{"compound": "tetragonal SrPtSe₂", "space_group": "P4/mbm, #127", "method": "DFT-r2SCAN", "atomic volume [Å³ per atom]": 23.8}
{"compound": "monoclinic Pd₃Bi₂S₂", "space_group": "C2/m, #12", "method": "DFT-r2SCAN", "atomic volume [Å³ per atom]": 21.3}
{"compound": "tetragonal La₂O₂Se", "space_group": "I4/mmm, #139", "experiment": "La2O2Se (P-3m1): volume = 20.44 Å³/atom (diffraction)", "method": "DFT-r2SCAN", "atomic volume [Å³ per atom]": 20.7}
{"compound": "Li2BaPt3P3", "space_group": "P-6m2", "method": "DFT-PBEsol", "atomic volume [Å³ per atom]": 16.9}
{"compound": "monoclinic N₂O₄", "space_group": "P2₁/c, #14", "experiment": "volume = 13.54 Å³/atom (228 K, diffraction)", "method": "r2SCAN+D4", "atomic volume [Å³ per atom]": 12.7}
{"compound": "cubic LiHfPd₂", "space_group": "Fm3̄m, #225", "method": "DFT-r2SCAN", "atomic volume [Å³ per atom]": 16.0}
{"compound": "Tl2NiMnO6", "space_group": "P21/c", "method": "r2SCAN+U", "atomic volume [Å³ per atom]": 11.0}
{"compound": "cubic Sc₂TcIn", "space_group": "Fm3̄m, #225", "method": "DFT-r2SCAN", "atomic volume [Å³ per atom]": 19.2}
{"compound": "orthorhombic Ba₂BiInSe₅", "space_group": "Cmc2₁, #36", "experiment": "volume = 30.29 Å³/atom (293 K, diffraction)", "method": "HSE06+D3", "atomic volume [Å³ per atom]": 29.0}
{"compound": "RaHfS3", "space_group": "I4/mcm", "method": "DFT-r2SCAN", "atomic volume [Å³ per atom]": 25.3}
{"compound": "cubic LiMgAuIn", "space_group": "F4̄3m, #216", "method": "DFT-PBEsol", "atomic volume [Å³ per atom]": 17.6}
{"compound": "orthorhombic YNiRh₂Si₂", "space_group": "Imma, #74", "method": "r2SCAN+rVV10", "atomic volume [Å³ per atom]": 14.9}
{"compound": "NaBiSn2Te4", "space_group": "C2/m", "method": "DFT-r2SCAN", "atomic volume [Å³ per atom]": 33.0}
{"compound": "tetragonal YbPb", "space_group": "P4/mmm, #123", "experiment": "volume = 28.72 Å³/atom (diffraction)", "method": "DFT-r2SCAN", "atomic volume [Å³ per atom]": 28.3}
{"compound": "hexagonal CsCdSb", "space_group": "P6₃/mmc, #194", "method": "DFT-r2SCAN", "atomic volume [Å³ per atom]": 40.9}
{"compound": "orthorhombic SbICl₂", "space_group": "Immm, #71", "method": "optB88-vdW", "atomic volume [Å³ per atom]": 33.6}
{"compound": "AgAuBr4", "space_group": "Ibam", "method": "r2SCAN+rVV10", "atomic volume [Å³ per atom]": 29.7}
{"compound": "monoclinic AgTaOCl₄", "space_group": "C2, #5", "method": "r2SCAN+rVV10", "atomic volume [Å³ per atom]": 22.3}
{"compound": "La3AgGeSe7", "space_group": "P63", "method": "DFT-r2SCAN", "atomic volume [Å³ per atom]": 26.4}
{"compound": "CsBiMgSe3", "space_group": "Cmcm", "method": "r2SCAN+rVV10", "atomic volume [Å³ per atom]": 31.9}
{"compound": "Li4Au2InGe", "space_group": "P-4m2", "method": "DFT-r2SCAN", "atomic volume [Å³ per atom]": 15.8}
{"compound": "rhombohedral CdCN₂", "space_group": "R3̄m, #166", "experiment": "volume = 13.10 Å³/atom (diffraction)", "method": "r2SCAN+D4", "atomic volume [Å³ per atom]": 13.1}
{"compound": "CaSiN2", "space_group": "Cc", "experiment": "CaSiN2 (Pbca): volume = 12.11 Å³/atom (150 K, diffraction)", "method": "DFT-r2SCAN", "atomic volume [Å³ per atom]": 12.2}
{"compound": "tetragonal Sr₂PmAlO₅", "space_group": "P4mm, #99", "method": "DFT-r2SCAN", "atomic volume [Å³ per atom]": 13.4}